{"compound": "Mn6Rh7Ga16", "space_group": "Fm-3m", "method": "DFT (PBE)", "unit cell dimension a [angstrom]": 12.15}
{"compound": "MoRuN2", "space_group": "Cmc2_1", "method": "DFT (PBE)", "unit cell dimension a [angstrom]": 5.689, "b-axis lattice constant [angstrom]": 9.756, "lattice parameter c [angstrom]": 5.805, "ρ [g/cc]": 9.278, "average nearest-neighbor distance [angstrom]": 2.060, "smallest first-neighbour distance of molybdenum [angstrom]": 2.061}
{"compound": "delafossite LaCuO2", "space_group": "R-3m", "system": "+1.5% biaxial strain in the (0001) plane", "method": "DFT (PBE)", "unit cell dimension a [angstrom]": 3.924, "lattice parameter c [angstrom]": 16.85, "ρ [g/cc]": 5.199, "average nearest-neighbor distance [angstrom]": 1.978, "smallest first-neighbour distance of oxygen [angstrom]": 1.813, "longest O–X distance (X = first-shell neighbor) [angstrom]": 1.813, "experiment": "unstrained LaCuO2 (delafossite, R-3m): a = 3.833, c = 17.092 Å"}
{"compound": "LiZnSbS4", "space_group": "I-4", "system": "at 0.5 GPa", "method": "DFT (PBE)", "unit cell dimension a [angstrom]": 5.781, "lattice parameter c [angstrom]": 10.07, "ρ [g/cc]": 3.181, "average nearest-neighbor distance [angstrom]": 2.371, "Sb-site bond length averaged over the 4 nearest neighbours [angstrom]": 2.374}
{"compound": "Ca2ZnO3", "space_group": "Immm", "system": "+1.2% (001) biaxial strain", "method": "DFT (PBE)", "unit cell dimension a [angstrom]": 3.333, "b-axis lattice constant [angstrom]": 4.817, "lattice parameter c [angstrom]": 9.737, "ρ [g/cc]": 4.111, "average nearest-neighbor distance [angstrom]": 2.278, "smallest first-neighbour distance of oxygen [angstrom]": 2.244}
{"compound": "SnReS2Se2", "space_group": "P3m1", "method": "PBE+D3(BJ)", "unit cell dimension a [angstrom]": 3.488, "lattice parameter c [angstrom]": 11.88, "ρ [g/cc]": 6.989, "average nearest-neighbor distance [angstrom]": 2.548}
{"compound": "LaSbTe", "space_group": "P4/nmm", "method": "DFT (PBE)", "unit cell dimension a [angstrom]": 4.424, "lattice parameter c [angstrom]": 9.642, "ρ [g/cc]": 6.834, "average nearest-neighbor distance [angstrom]": 3.214, "smallest first-neighbour distance of tellurium [angstrom]": 3.257, "longest Te–X distance (X = first-shell neighbor) [angstrom]": 3.388, "experiment": "a = 4.399, c = 9.566 Å (single crystal, 273 K, single-crystal X-ray diffraction)"}
{"compound": "L21 MnNi2Si", "method": "DFT (PBEsol)", "unit cell dimension a [angstrom]": 5.629, "ρ [g/cc]": 7.462, "average nearest-neighbor distance [angstrom]": 2.438}
{"compound": "platinum", "system": "+1.2% (111) biaxial strain", "method": "DFT-LDA", "unit cell dimension a [angstrom]": 3.915, "ρ [g/cc]": 21.60, "average nearest-neighbor distance [angstrom]": 2.744, "smallest first-neighbour distance of platinum [angstrom]": 2.744, "longest Pt–X distance (X = first-shell neighbor) [angstrom]": 2.792, "lattice strain perpendicular to the (111) planes [%]": -1.407, "experiment": "unstrained Pt (cubic, Fm-3m): a = 3.923 Å (300 K); unstrained Pt (native platinum, Fm-3m): density 21.45 g/cm³"}
{"compound": "MnFeNi2", "space_group": "Pmm2", "system": "uniaxial strain ∥ [100]: -1.2%", "method": "DFT (PBEsol)", "unit cell dimension a [angstrom]": 2.414, "b-axis lattice constant [angstrom]": 7.154, "lattice parameter c [angstrom]": 7.330, "ρ [g/cc]": 8.980, "average nearest-neighbor distance [angstrom]": 2.408, "smallest first-neighbour distance of iron [angstrom]": 2.414}
{"compound": "Ga2AlP2As", "space_group": "P3m1", "method": "DFT (PBEsol)", "unit cell dimension a [angstrom]": 3.903, "lattice parameter c [angstrom]": 9.569, "ρ [g/cc]": 3.990, "average nearest-neighbor distance [angstrom]": 2.373}
{"compound": "Sr2MgIrO6", "space_group": "Fm-3m", "method": "DFT (PBE)", "unit cell dimension a [angstrom]": 7.955, "ρ [g/cc]": 6.434, "average nearest-neighbor distance [angstrom]": 2.126, "smallest first-neighbour distance of strontium [angstrom]": 2.813, "longest Sr–X distance (X = first-shell neighbor) [angstrom]": 2.813}
{"compound": "CeCdCuO4", "space_group": "I4mm", "method": "r2SCAN meta-GGA", "unit cell dimension a [angstrom]": 3.875, "lattice parameter c [angstrom]": 11.69, "ρ [g/cc]": 7.193, "average nearest-neighbor distance [angstrom]": 2.119, "smallest first-neighbour distance of copper [angstrom]": 1.941, "longest Cu–X distance (X = first-shell neighbor) [angstrom]": 1.941}
{"compound": "ordered MnSe0.5Te0.5", "space_group": "Cm", "system": "-2% (010) biaxial strain", "method": "DFT (PBEsol)", "unit cell dimension a [angstrom]": 7.004, "b-axis lattice constant [angstrom]": 4.301, "lattice parameter c [angstrom]": 6.918, "ρ [g/cc]": 5.275, "average nearest-neighbor distance [angstrom]": 2.487, "smallest first-neighbour distance of tellurium [angstrom]": 2.628}
{"compound": "Sr2MnCu2O5", "space_group": "Cmmm", "method": "PBE+U", "unit cell dimension a [angstrom]": 4.038, "b-axis lattice constant [angstrom]": 19.97, "lattice parameter c [angstrom]": 3.516}
{"compound": "TaNbC", "space_group": "P3m1", "system": "uniaxial strain ∥ [1-100]: +2%", "method": "DFT (PBEsol)", "unit cell dimension a [angstrom]": 3.143, "lattice parameter c [angstrom]": 4.915, "ρ [g/cc]": 11.44, "average nearest-neighbor distance [angstrom]": 2.177, "smallest first-neighbour distance of carbon [angstrom]": 2.175, "longest C–X distance (X = first-shell neighbor) [angstrom]": 2.204}
{"compound": "BaFe2Al9", "space_group": "P6/mmm", "system": "-0.5% (0001) biaxial strain", "method": "DFT (PBE)", "unit cell dimension a [angstrom]": 7.964, "lattice parameter c [angstrom]": 3.955, "ρ [g/cc]": 3.759, "average nearest-neighbor distance [angstrom]": 2.533, "smallest first-neighbour distance of iron [angstrom]": 2.299, "longest Fe–X distance (X = first-shell neighbor) [angstrom]": 2.553, "experiment": "unstrained BaFe2Al9 (P6/mmm): a = 8.04, c = 3.89 Å (single crystal, X-ray diffraction), density 3.64 g/cm³ (single crystal, measured density)"}
{"compound": "cesium manganese triiodide", "space_group": "P6_3/mmc", "system": "-3.6% (0001) biaxial strain", "method": "r2SCAN meta-GGA", "unit cell dimension a [angstrom]": 7.986, "lattice parameter c [angstrom]": 7.025, "ρ [g/cc]": 4.867, "average nearest-neighbor distance [angstrom]": 3.111, "smallest first-neighbour distance of cesium [angstrom]": 3.993, "longest Cs–X distance (X = first-shell neighbor) [angstrom]": 4.206, "experiment": "unstrained CsMnI3 (P63/mmc): a = 8.18, c = 6.95 Å (single crystal, X-ray diffraction)"}
{"compound": "Si5GeN8", "space_group": "Pm", "system": "+2.4% uniaxial strain along [010]", "method": "DFT (PBEsol)", "unit cell dimension a [angstrom]": 7.641, "b-axis lattice constant [angstrom]": 3.009, "lattice parameter c [angstrom]": 7.664, "ρ [g/cc]": 3.529, "average nearest-neighbor distance [angstrom]": 1.744, "smallest first-neighbour distance of nitrogen [angstrom]": 1.722}
{"compound": "HfWCo", "space_group": "Fmmm", "system": "+0.75% (100) biaxial strain", "method": "DFT (PBEsol)", "unit cell dimension a [angstrom]": 4.885, "b-axis lattice constant [angstrom]": 8.614, "lattice parameter c [angstrom]": 8.703, "ρ [g/cc]": 15.28, "average nearest-neighbor distance [angstrom]": 2.550, "smallest first-neighbour distance of cobalt [angstrom]": 2.442}
{"compound": "Cr11MnP6", "space_group": "Imm2", "method": "DFT (PBE)", "unit cell dimension a [angstrom]": 6.588, "b-axis lattice constant [angstrom]": 10.17, "lattice parameter c [angstrom]": 6.276}
{"compound": "CdZnO2", "space_group": "Cm", "method": "DFT (PBE)", "unit cell dimension a [angstrom]": 11.37, "b-axis lattice constant [angstrom]": 3.410, "lattice parameter c [angstrom]": 6.015, "ρ [g/cc]": 6.060, "average nearest-neighbor distance [angstrom]": 2.051, "β angle of the conventional unit cell [deg]": 99.72}
{"compound": "LaYTa2O8", "space_group": "P2", "method": "DFT (PBEsol)", "unit cell dimension a [angstrom]": 5.198, "b-axis lattice constant [angstrom]": 5.555, "lattice parameter c [angstrom]": 5.379, "ρ [g/cc]": 7.730, "average nearest-neighbor distance [angstrom]": 1.992, "β angle of the conventional unit cell [deg]": 96.95}
{"compound": "Li3Au", "space_group": "Fm-3m", "method": "DFT-LDA", "unit cell dimension a [angstrom]": 6.101, "ρ [g/cc]": 6.370, "average nearest-neighbor distance [angstrom]": 2.642, "experiment": "a = 6.302 Å (diffraction)"}